Task: estimate the DFT-r2SCAN result for Pd2TeSe3(100) surface (P2_1) (thickness t = 12.1 Å).
Answer: CBM depth below vacuum 4.36 eV

Q: What does DFT-PBEsol give for B20 MnSi(001) surface (thickness t = 6.8 Å)?
A: The electron work function is 4.20 eV.

Q: What does DFT-PBEsol give for Hf3TiC4(110) surface (P4/mmm) (thickness t = 6.8 Å)?
A: The electron work function is 4.06 eV.

Q: What does DFT (LDA) give for HfSn2Se6 (C2/m) (remark: doubtful: it includes the strain energy of another functional's geometry)?
A: The E_f is -0.65 eV/atom.

Task: estimate the PBE+D3 result for a sheet of InTe (P63/mmc) (3 layers).
Answer: ionization potential 4.88 eV

Task: estimate the PBE+D3(BJ) result for a substitutional Sb impurity at the Mo site in NbMoS4 (P-6m2) (substitution level 1/4).
Answer: unit-cell parameter a 3.305 Å, c 11.85 Å, ⟨dNN⟩ (dopant site, 6-fold coordination) 2.566 Å and relative variation of the volume per atom 4.218 %

Q: What does PBE+D3(BJ) give for ScSbTe3 (P2/m)?
A: The density ρ is 6.036 g/cc, the average nearest-neighbor distance ⟨dNN⟩ is 2.913 Å, the unit-cell parameter a is 7.255 Å, the length of lattice vector b is 4.140 Å, the c is 10.37 Å and the interaxial angle β in the conventional cell is 103.9 degrees.

Task: estimate the PET-OMat-S (machine-learned potential) result for LaIrGe3(100) surface (I4mm) (thickness t = 6.7 Å).
Answer: E_surf 0.93 J m-2

Q: What does RPBE give for a neutral Zr vacancy in Li2ZrTeO6 (R3) (40-atom cell)?
A: The computed widest band gap in the vicinity of the Fermi level is 2.095 eV and the computed highest occupied to lowest unoccupied eigenvalue gap is 0.000 eV.
Measurements on undoped Li2ZrTeO6 (R3) find a band gap of 4.06 eV.

Q: What does PBE+D3(BJ) give for a sheet of Sb2SSeTe (R3m) (1-layer) (remark: doubtful)?
A: The ionization potential is 5.85 eV.

Task: estimate the DFT-PBEsol result for the (100) surface of NbW (Cmmm) (11.2 Å film).
Answer: electron work function 4.00 eV

Task: estimate the DFT-PBEsol result for Al3InN4(010) surface (Cm) (thickness t = 4.8 Å).
Answer: CBM depth below vacuum 4.14 eV

Task: estimate the DFT-PBE result for Li (Fm-3m).
Answer: unit-cell parameter a 4.326 Å, density ρ 0.570 g/cc, average nearest-neighbor distance ⟨dNN⟩ 3.059 Å and average nearest-neighbor distance around Li (CN = 12) 3.059 Å
When it is measured, a = 4.4 Å (fcc A1, cold-worked at 78 K) and the density is 0.5445 g/cm³ (ccp, 78 K).

Task: estimate the DFT-PBE result for a substitutional Ga impurity at the Si site in Si2GeO6 (C2) (substitution level 1/8).
Answer: net μ_spin per cell 1 Bohr magnetons and largest local magnetic moment (spin contribution) 0.147 Bohr magnetons

Task: estimate the DFT-PBEsol result for a substitutional Fe impurity at the Nb site in D0a NbNi3 (substitution level 1/8).
Answer: unit-cell parameter a 4.166 Å, length of lattice vector b 5.044 Å, c 4.472 Å, ⟨dNN⟩ (dopant site, 12-fold coordination) 2.522 Å and relative variation of the volume per atom -1.304 %

Task: estimate the PBE+D3(BJ) result for WMoTe4 (Pmn2_1).
Answer: unit-cell parameter a 3.485 Å, length of lattice vector b 6.293 Å, c 13.41 Å, density ρ 8.923 g/cc, average nearest-neighbor distance ⟨dNN⟩ 2.738 Å and average layer spacing d_avg 6.705 Å

Task: estimate the DFT-PBEsol result for a neutral Ge vacancy (site 2 of 4) in SiGe (P3m1) (32-atom cell, Ge-rich).
Answer: formation enthalpy 2.97 eV

Q: What does DFT-PBE give for Ti3CN2(001) surface (Immm) (thickness t = 18.0 Å)?
A: The computed band gap Eg is 0.00 eV.

Q: What does DFT-PBE give for a substitutional Te impurity at the S site (site 1 of 4) in 8H-ZnS (substitution level 1/24)?
A: The unit-cell parameter a is 3.871 Å, the c is 25.31 Å, the ⟨dNN⟩ (dopant site, 4-fold coordination) is 2.585 Å and the relative variation of the volume per atom is 1.715 %.

Task: estimate the DFT-PBEsol result for C49-TiSi2(001) surface (thickness t = 3.6 Å).
Answer: density of states within about 0.2 eV of the Fermi energy 0.667 states/eV per atom

Task: estimate the optB86b-vdW result for Co3B(100) surface (Pnma) (thickness t = 7.6 Å) (remark: doubtful: it includes the strain energy of another functional's geometry).
Answer: E_surf 3.21 J m-2

Task: estimate the DFT-PBEsol result for a neutral Ti vacancy (site 2 of 2) in Zr3Ti4N7 (C2/m) (42-atom cell, from the pure elements).
Answer: formation enthalpy 3.36 eV

Q: What does DFT-r2SCAN give for Hg substituting for Ga (site 1 of 5) in InGa5N6 (P3m1) (1 in 15) (remark: doubtful)?
A: The net μ_spin per cell is 0.349 Bohr magnetons and the largest local magnetic moment (spin contribution) is 0.052 Bohr magnetons.

Task: estimate the LAK result for Sr4Sb4BiP3 (I4mm) (remark: doubtful: it includes the strain energy of another functional's geometry).
Answer: SrSbP–SrSbBi mixing energy (P4/nmm endmembers as reference) 39.11 meV per atom